First-principles data

Al2BeO4 (Fd-3m) by DFT-LDA → shear modulus of elasticity 166 GPa, elastic modulus (E) 402 GPa; vs expt.: Al2BeO4 (Pnma): shear modulus = 160 GPa (single crystal, aggregate average of measured single-crystal elastic constants), Young's modulus = 446 GPa